We ran MACE-MPA-0 (machine-learned potential) on tetragonal Ta2MoPd9 in P4/mmm (under biaxial strain of +3.6% in the (001) plane) and found that its strain energy is 29.42 meV per atom and its mean in-plane stress σ∥ (positive = tensile) is 7.331 GPa.
When orthorhombic Au2Cu in Fmmm (I4mm site ordering) is calculated with PBEsol, the electronic DOS in a window of about ±0.4 eV centered on the Fermi energy is 0.281 states/eV per atom and the energy relative to the ordered I4/mmm structure is 0.000 meV per atom.
We ran r2SCAN on monoclinic CaSbO3 in C2/m and found that its elastic-constant Debye temperature TD is 435.1 K.
When hexagonal Kr in P63/mmc (+2% [1-100] uniaxial strain) is calculated with SevenNet-0+D3(BJ) (machine-learned potential) (remark: without LO-TO splitting), the highest phonon wavenumber at q = 0 (without LO–TO splitting) is 45 1/cm.
We ran HSE06 on cubic Fe2MnPd in Fm-3m and found that its magnetization M is 2.65 μB per atom.
We ran B3LYP on RbErS2 in R-3m (at 2 GPa) and found that its magnetization M is 0.75 μB per atom.
We ran SevenNet-l3i5 (machine-learned potential) on rhombohedral B5PAs4 in R3m and found that its frequency of the lowest Γ-point optical mode (negative values denote imaginary frequencies) is 74.97 1/cm.
We ran LDA on CuInC4N4 in P-43m and found that its CBM effective mass is 2.15 m0.
We ran PBEsol on tetragonal Be8CoIrAl2 in P-4m2 (-1% [100] uniaxial strain) and found that its volume per atom is 9.0 Å³/atom.
When monoclinic Pd2CoSn4 in C2/m (under biaxial strain of -1.5% in the (001) plane) is calculated with r2SCAN, the largest Pd–ligand distance in the first coordination shell is 3.349 Å and the strain component in the direction normal to (001) is 2.073 %.
When Mg3Y4Co2 in P2/m (-1.5% uniaxial strain along [100]) is calculated with PBEsol, the volume per atom is 22.9 Å³/atom.
We ran HSE06+D3 on C8H2Cl4O4 in C2/m (at 3 GPa) (remark: doubtful) and found that its hole effective mass (harmonic mean over directions) is 3.901 m0.
We ran LDA on Ca3SiO in Imma and found that its volume per atom is 19.5 Å³/atom. When Ca3SiO (Pnma) is measured, the volume is 20.98 Å³/atom (diffraction).
When tetragonal CoPtCu2Al4 in P4mm is calculated with r2SCAN (remark: doubtful: it relaxed to a cell whose proportions differ from the given one's by over 8%), the magnetization M is 0.11 μB per atom.
We ran PBEsol+DMFT on monoclinic Ba2MnP2O8 in C2/m (under biaxial strain of -0.8% in the (001) plane) and found that its maximum long-time d-shell magnetic moment in the paramagnetic phase is 4.848 Bohr magnetons and its max. d-shell μ_inst is 4.863 Bohr magnetons.
When tetragonal CaSc2HfO6 in P4/mmm is calculated with PBEsol, the CBM effective mass is 0.58 m0.
We ran PBEsol on monoclinic InBiS2 in C2/m and found that its shortest S–neighbor distance in the first coordination shell is 2.581 Å and its largest S–ligand distance in the first coordination shell is 2.766 Å.
When rhombohedral Ca2Au3P in R-3m is calculated with PBEsol, the calculated VBM–CBM gap is 0.00 eV.
When orthorhombic C5H3I2N in Fmm2 is calculated with PET-MAD-S 1.6+D3(BJ) (machine-learned potential), the shear modulus (VRH average) is 6.46 GPa, the isotropic Young's modulus in the Voigt–Reuss–Hill (VRH) scheme is 16.15 GPa and the Poisson's ratio νH in the Hill approximation is 0.250.
We ran N12 on rhombohedral KTlI2 in R-3m and found that its ΔEf is -1.02 eV atom⁻¹.
We ran optB88-vdW on triclinic C23H25NO4 in P-1 (remark: doubtful: the cell isn't fully relaxed) and found that its calculated VBM–CBM gap is 1.81 eV.
When trigonal ScSiSe3 in P-31m (keeping the ScSiTe3 lattice) is calculated with DD-PBE0, the calculated VBM–CBM gap is 2.39 eV.
We ran MACE-MPA-0 (machine-learned potential) on tetragonal Ti2Fe2Co2AlGa in P-4m2 and found that its ΔEf is -0.49 eV atom⁻¹.
When monoclinic Ta3Zr2Fe2 in C2/m is calculated with r2SCAN+SOC, the electronic DOS in a window of about ±0.2 eV centered on the Fermi energy is 0.822 states/eV per atom.
We ran BEEF-vdW on Ga2AlNAs2 in P3m1 and found that its electronic DOS in a window of about ±0.4 eV centered on the Fermi energy is 0.106 states/eV per atom.
We ran PBEsol on RaSiCl6 in R-3 and found that its frequency of the lowest Γ-point optical mode (negative values denote imaginary frequencies) is 42.30 1/cm.
We ran r2SCAN on orthorhombic TiCoSi in Pnma (under biaxial strain of -1.6% in the (001) plane) and found that its largest Co–ligand distance in the first coordination shell is 2.336 Å and its strain component in the direction normal to (001) is 1.340 %.
When rhombohedral ZnSiCl6 in R-3 is calculated with PET-MAD-S 1.6 (machine-learned potential), the frequency of the lowest Γ-point optical mode (negative values denote imaginary frequencies) is 49.95 1/cm.
When In4Te2SeS in R3m (+0.75% biaxial strain in the (0001) plane) is calculated with vdW-DF3-opt1, the strain energy is 0.579 meV per atom and the mean in-plane stress σ∥ (positive = tensile) is 0.451 GPa.
When monoclinic Nb2Ge3 in C2/m is calculated with PET-OMat-S (machine-learned potential), the bulk modulus B0 is 130 GPa.
We ran HSE06 on orthorhombic SrCaSe4 in Cmmm and found that its calculated VBM–CBM gap is 0.00 eV.
We ran SCAN on stannite Cu2MnSnS4 in I-42m (+1% uniaxial strain along [001]) and found that its magnetization M is 0.62 μB per atom. Experimentally, unstrained Cu2MnSnS4 (I-42m) has a saturation moment per atom of 0.5875 μB (in a saturating field, 1.4 K, vibrating-sample magnetometry).